| crystal | symmetry | case | method | remark | calculated band gap [eV] | experiment |
|---|---|---|---|---|---|---|
| LiCaFeO3 | C2 | - | r²SCAN | doubtful: two programs disagree under PBEsol | 1.61 | - |
| FeS | P63/mmc | - | PBEsol+DMFT | - | 0.00 | FeS (P-62c): band gap 0.1 eV (p-type) |
| Pb4CdTe5 | C2/m | at 6 GPa | HSE06 | - | 0.43 | - |
| CO2 | P42/mnm | under an applied pressure of 1 GPa | GLLB-SC | - | 11.07 | - |
| CdHgMgS4Zn | Pmm2 | - | PBEsol | - | 1.00 | - |
| CS14 | R-3m | under an applied pressure of 4.5 GPa | PBEsol+D3(BJ) | - | 1.57 | - |
| Hg3SeTe2 | I-4m2 | under an applied pressure of 2 GPa | r²SCAN | - | 0.00 | - |
| Cd2Zn4S5Te | P3 | -1.5% biaxial strain in the (0001) plane | evGW0@r2SCAN | - | 2.97 | - |
| Al6Si5 | R-3c | under an applied pressure of 10 GPa | HSE06 | - | 0.85 | - |
| Pb2SiGe2 | R3m | - | PBEsol | - | 0.00 | - |
| S4VW | Cmm2 | - | rev-vdW-DF2 | - | 0.00 | - |
| CuSn3 | Pm-3m | - | WC | - | 0.00 | - |
| FOPu | P4/nmm | - | PBEsol+U | - | 1.68 | - |
| AlBaLaS4 | P21/m | - | M11 | - | 7.37 | - |
| AlNiZn2 | P63/mmc | at the lattice parameters of PtZn2Al | HSE06 | - | 0.00 | - |
| AlGaSe3 | Cmc21 | (010) plane strained biaxially by +2.4% | rev-vdW-DF2 | - | 1.17 | - |
| Ag2Al5Cu | Cmmm | (010) plane strained biaxially by -1.5% | r²SCAN | - | 0.00 | - |
| AgAs2In3Te2 | P-4m2 | +1.5% [001]/[100] shear strain | HSE06 | doubtful: the gap is so narrow that the bands may be crossed or inverted | 0.10 | - |
| C6H12N3OP | R3m | at 8 GPa | HSE06+D3 | - | 5.51 | - |
| NpCl3 | P63/m | - | r²SCAN | - | 1.34 | - |
| Sr2FeAsO6 | I4/m | spins ferromagnetic | GW (G₀W₀@r2SCAN) | - | 2.95 | - |
| Ca2CrN3 | P-1 | - | HISS | - | 2.61 | - |
| Hg6TeS5 | P31m | - | HSE06 | - | 0.31 | - |
| Br4Cs2I2Sn | I4/mmm | at the lattice parameters of Cs2SnCl4I2 | WC | - | 0.46 | Br4Cs2I2Sn (alloy, Fm-3m): band gap 1.63 eV (film, from diffuse reflectance spectra) |
| Bi6S2Se2Te5 | C2/m | - | HSE06+D3(BJ) | - | 0.94 | - |
| PbGeSi4N8 | I-4 | +3% shear strain between [100] and [001] | AM05 | - | 2.00 | - |
| AlCo3 | P4/mmm | - | HSE06 | - | 0.00 | - |
| SrCd2Br6 | C2/m | - | PBEsol+D3(BJ) | - | 2.39 | - |
| SrCaAl2O5 | Cm | - | PBEsol | - | 3.24 | - |
| HgPb5SeTe5 | P3m1 | - | TASK | - | 1.06 | - |
| NbMo | Pm-3m | - | HSE06 | - | 0.00 | - |
| Cd2ScPd3 | P4/mmm | on the lattice of Mg2ScPd3 | vdW-DF-C09 | - | 0.00 | - |